Computed values

crystal	symmetry	system	method	remark	result	experiment
tetragonal Pb4Fe3O8Br	P4/mmm	under 3 GPa pressure	HSE06	-	magnetic moment 0.94 μB per atom	-
tetragonal Sn4GeTe5	I4	+3% biaxial (001) strain at constant perpendicular cell length	PET-OMAD-S (machine-learned potential)	-	energy relative to the unstrained cell 19.21 meV/atom; mean in-plane stress, positive in tension 3.182 GPa	-
hexagonal CaPtO3	P6_322	-	PBEsol	-	volume 13.6 Å³ per atom	CaPtO3 (Cmcm): volume = 11.40 Å³/atom (diffraction)
orthorhombic YSc3Pd8Cu4	Immm	+1.5% [001] uniaxial strain	vdW-DF3-opt2	-	density of states within about 0.4 eV of the Fermi level 0.320 states/eV per atom	-
tetragonal Mn5GaAl4	P4/mmm	-	PBEsol	-	lowest optical phonon at the zone centre (negative if imaginary) 92.28 cm⁻¹	-
tetragonal FeCoPt2Ni4	P-4m2	-	PBEsol	-	density of states within about 0.4 eV of the Fermi level 1.198 states/eV per atom; spin polarisation near the Fermi level -44.27 %; largest spin moment on one atom 2.872 μB	-
CsAuHgSe2	Cmme	-	MACE-MPA-0 (machine-learned potential)	-	shear modulus (Hill average) 3.47 GPa; Young's modulus (Hill average) 9.62 GPa; Poisson's ratio (Hill average) 0.388; longitudinal speed of sound in a polycrystal 1.698 km/s; transverse speed of sound in a polycrystal 0.726 km/s; elastic Debye temperature 74.84 K	-
RhAuCu4	Pmmm	-	PBEsol	-	density of states within about 0.2 eV of the Fermi level 0.737 states/eV per atom	-
Au5Ag	P-62m	-	AM05	-	density of states within about 0.2 eV of the Fermi level 0.289 states/eV per atom	-
orthorhombic CaPb2Te3	Immm	cell parameters taken from CaSn2Te3	GLLB-SC	-	calculated smallest direct gap 2.187 eV	-
trigonal Ga4N2AsSb	P3m1	-	LAK	-	volume 19.0 Å³ per atom	-
cubic Ni2AgS4	Fd-3m	-	TM	doubtful: it includes the strain energy of another functional's geometry	formation energy -0.25 eV per atom	-
monoclinic Pt2Cu3Au3	Pm	ordering with Pm symmetry, 43% of pairs unlike	optB88-vdW	-	density of states within about 0.2 eV of the Fermi level 0.420 states/eV per atom; energy relative to the P2/m order with 67% unlike pairs 56.94 meV/atom	-
tetragonal GdCoPb5	P4/mmm	biaxially strained by +2% in the (001) plane	HISS	-	density of states within about 0.2 eV of the Fermi level 0.401 states/eV per atom; spin polarisation near the Fermi level 5.46 %; largest spin moment on one atom 7.205 μB	-
trigonal SrNi2O6	P-31m	-	PBEsol	-	elastic constant C44 43.18 GPa; largest spin moment on one atom 0.304 μB; Poisson's ratio (Hill average) 0.344; longitudinal speed of sound in a polycrystal 5.909 km/s; transverse speed of sound in a polycrystal 2.885 km/s; elastic Debye temperature 420.3 K	-
trigonal terbium(III) oxide	P-3m1	biaxially strained by -1% in the (0001) plane	SevenNet-0 (machine-learned potential)	-	energy relative to the unstrained cell 2.356 meV/atom; mean in-plane stress, positive in tension -2.766 GPa	-
orthorhombic Zr2Ni3	Cmce	-	LDA	-	density of states within about 0.2 eV of the Fermi level 1.098 states/eV per atom	-
hexagonal ReIr3	P6_3/mmc	-	WC	doubtful	density of states within about 0.2 eV of the Fermi level 0.780 states/eV per atom	-
Cu7Sn	Fm-3m	-	rSCAN	-	formation energy 0.05 eV per atom	-
In3Bi3Te5Se	Cm	-	r2SCAN	-	formation energy -0.27 eV per atom	-
triclinic C16H2Br2F10N4	P-1	-	rVV10	-	volume 12.1 Å³ per atom	volume = 12.45 Å³/atom (100 K, diffraction)
trigonal Al2MoO6	P-31m	-	PBEsol	-	elastic constant C13 162.4 GPa; elastic constant C33 412.9 GPa; elastic constant C44 211.0 GPa; Poisson's ratio (Hill average) 0.226; longitudinal speed of sound in a polycrystal 9.841 km/s; transverse speed of sound in a polycrystal 5.853 km/s	-
monoclinic C4H6N6O3	C2/c	under 2 GPa pressure	HSE06+D3	-	longest distance from C to its first shell of neighbours 1.463 Å; change in volume -10.54 %	-
MgZnS2	P-4m2	+1.5% biaxial strain in the (001) plane	vdW-DF3-opt2	without LO-TO splitting	highest zone-center phonon 349 cm⁻¹	-